ordered Sn0.5Ge0.5O2 [I41md], (110) face, t_film = 9.2 Å | PBEsol | surface formation energy 1.08 J/m2
NbMoN2 [P-6m2] | PBEsol | C13 215.5 GPa | C33 637.7 GPa | C44 110.8 GPa
ordered Hf0.5Zr0.5N [P-6m2], (11-20) face, t_film = 7.8 Å | LDA | average DOS within approximately ±0.2 eV of the Fermi level 0.536 states/eV per atom
ZrSi5N8 [I-4], neutral interstitial O atom, 28-atom supercell, elemental reference states | LDA | energy of formation -0.72 eV
ordered Ga0.5Al1.5BN3 [P31m] | PBE | electron band mass 0.42 m0
Cu2Sb-type MnAlGe [P4/nmm] | LDA | average DOS within approximately ±0.2 eV of the Fermi level 0.625 states/eV per atom | spin polarization ratio near the Fermi energy -60.28 % | largest local spin magnetic moment μ_spin 1.653 μB; vs measured: ordered moment = 1.4 μB (powder, for Mn, neutron diffraction)
Mo6InAs [Pm-3] | r2SCAN+SOC | average DOS within approximately ±0.4 eV of the Fermi level 0.505 states/eV per atom
Au [Fm-3m] | LDA | unit-cell edge length a 4.045 Å; vs measured: a = 4.079 Å (fcc, 298 K, X-ray diffraction)
FeSi-type RuSi [P213] | HSE06 (remark: doubtful: the step to a band edge, which was taken from another method's bands, may not hold here) | theoretical minimum vertical band gap 0.739 eV; vs measured: band gap = 0.26 eV (electrical transport)
Hg3Zn2CdS3Se3 [P31m], (10-10) face, t_film = 18.5 Å | LDA | IP 5.56 eV
ordered MgGe0.5Si0.5N2 [Pc] | SevenNet-0 (machine-learned potential) | E_f -0.92 eV/atom
ordered GeS1.25Se0.75 [Cm] | PBEsol | average DOS within approximately ±0.4 eV of the Fermi level 0.227 states/eV per atom
TiTaSi4 [F222], (110) face, t_film = 6.2 Å | PBEsol | average nearest-neighbor distance ⟨dNN⟩ 2.443 Å | slab thickness d between the centres of the outermost atoms 5.545 Å | shortest interatomic distance 2.375 Å
Ba2OI2 [Ibam], substitutional P impurity at the O site, site fraction 1/10 | LDA | net magnetic moment of the simulation cell (spin only) 1 μB | largest local spin magnetic moment μ_spin 0.456 μB
CdCl2-type NiCl2, 2D form, 2 layers thick | LDA+U | electron affinity χ 4.99 eV
Ga3As2PO12 [C2] | PBEsol | electron band mass 0.49 m0